DFT results

Task: estimate the PBEsol result for GaAl<sub>3</sub>N<sub>4</sub> [#8].
Answer: ρ<sub>calc</sub> 4.014 g/cm^3 and average distance from each atom to its closest neighbor 1.897 Å

Q: What does SevenNet-0 (machine-learned potential) give for a nanosheet of HgSiS<sub>3</sub> (remark: doubtful: it includes the strain energy of another functional's geometry)?
A: The ΔH<sub>f</sub> is -0.05 eV per atom.

Task: estimate the PBE+U result for copper(I) selenide [#224].
Answer: mean atomic volume 24.2 Å³/atom
In the lab, Cu2Se (F-43m) shows a volume of 16.60 Å³/atom (diffraction).

Q: What does r²SCAN give for LuYOsMg [#216] (uniaxially strained by +1.6% along [110])?
A: The mean atomic volume is 21.4 Å³/atom.